{"formula": "LiV₃Te₄", "sg": "P6₃/mmc", "xc": "r²SCAN+rVV10", "max. atomic moment [Bohr magnetons]": 2.36, "μ_0M_s [T]": 0.00, "abs(P(EF)) [%]": 0.00, "FM stabilisation energy against the most favourable competing order [meV per magnetic atom]": -47}
{"formula": "BiNiO3", "sg": "R3", "xc": "r²SCAN+U", "max. atomic moment [Bohr magnetons]": 1.67, "μ_0M_s [T]": 0.00, "FM stabilisation energy against the most favourable competing order [meV per magnetic atom]": -51, "experimental value": "BiNiO3 (P-1): ordered moment = 1.76 μB (for Ni, 5 K, neutron powder diffraction)"}
{"formula": "Sc3VFe5", "sg": "C2/c", "xc": "r²SCAN", "max. atomic moment [Bohr magnetons]": 2.50, "μ_0M_s [T]": 0.51, "abs(P(EF)) [%]": 30}
{"formula": "CeMnInCl₆", "sg": "P4₂nm", "xc": "r²SCAN+U", "max. atomic moment [Bohr magnetons]": 4.52, "μ_0M_s [T]": 0.25, "FM stabilisation energy against the most favourable competing order [meV per magnetic atom]": 1}
{"formula": "Mn₂NF", "sg": "P-3m1", "xc": "r²SCAN", "max. atomic moment [Bohr magnetons]": 4.26, "μ_0M_s [T]": 0.08, "abs(P(EF)) [%]": 33, "FM stabilisation energy against the most favourable competing order [meV per magnetic atom]": -110}
{"formula": "ZnPdScF₇", "sg": "P-1", "xc": "r²SCAN", "max. atomic moment [Bohr magnetons]": 1.36, "μ_0M_s [T]": 0.00, "FM stabilisation energy against the most favourable competing order [meV per magnetic atom]": -68}
{"formula": "CuSiO₃", "sg": "Pnma", "xc": "r²SCAN+U", "remark": "the magnetic order is undecided", "max. atomic moment [Bohr magnetons]": 0.74, "μ_0M_s [T]": 0.10, "FM stabilisation energy against the most favourable competing order [meV per magnetic atom]": 0.0}
{"formula": "BaCoInO4", "sg": "P21", "xc": "r²SCAN+U", "max. atomic moment [Bohr magnetons]": 2.76, "μ_0M_s [T]": 0.00, "FM stabilisation energy against the most favourable competing order [meV per magnetic atom]": -123}
{"formula": "MnFe₃Si₄", "sg": "R3", "xc": "r²SCAN", "max. atomic moment [Bohr magnetons]": 2.23, "μ_0M_s [T]": 0.68, "abs(P(EF)) [%]": 80, "FM stabilisation energy against the most favourable competing order [meV per magnetic atom]": 12}
{"formula": "TiMnSn₄", "sg": "P6₂22", "xc": "r²SCAN", "max. atomic moment [Bohr magnetons]": 3.66, "μ_0M_s [T]": 0.27, "abs(P(EF)) [%]": 12, "FM stabilisation energy against the most favourable competing order [meV per magnetic atom]": 46}
{"formula": "SrCoO2", "sg": "I-42d", "xc": "r²SCAN+U", "max. atomic moment [Bohr magnetons]": 2.47, "μ_0M_s [T]": 0.00, "FM stabilisation energy against the most favourable competing order [meV per magnetic atom]": -13}
{"formula": "CuZrO₃", "sg": "P2₁/m", "xc": "r²SCAN", "max. atomic moment [Bohr magnetons]": 0.57, "μ_0M_s [T]": 0.00}
{"formula": "CoAl2TiO6", "sg": "R-3m", "xc": "r²SCAN+U", "remark": "the magnetic order is undecided", "max. atomic moment [Bohr magnetons]": 2.66, "μ_0M_s [T]": 0.32, "abs(P(EF)) [%]": 51, "FM stabilisation energy against the most favourable competing order [meV per magnetic atom]": 0.0}
{"formula": "FeAlSb", "sg": "P4mm", "xc": "r²SCAN+rVV10", "max. atomic moment [Bohr magnetons]": 2.31, "μ_0M_s [T]": 0.00, "abs(P(EF)) [%]": 0.00, "FM stabilisation energy against the most favourable competing order [meV per magnetic atom]": -45}
{"formula": "TiV", "sg": "Pm-3m", "xc": "r²SCAN", "max. atomic moment [Bohr magnetons]": 2.21, "μ_0M_s [T]": 0.00, "abs(P(EF)) [%]": 0.00, "FM stabilisation energy against the most favourable competing order [meV per magnetic atom]": -285}
{"formula": "MnTiTe2", "sg": "Pnma", "xc": "r²SCAN+rVV10", "max. atomic moment [Bohr magnetons]": 4.28, "μ_0M_s [T]": 0.00, "abs(P(EF)) [%]": 0.00, "FM stabilisation energy against the most favourable competing order [meV per magnetic atom]": -114}